* CdI2-type FeBr<sub>2</sub> in P-3m1, +1% uniaxial strain along [11-20]: rev-vdW-DF2 volume 24.3 Å^3/atom [expt.: unstrained FeBr2 (P-3m1): volume 25.63 Å³/atom (293 K, diffraction)]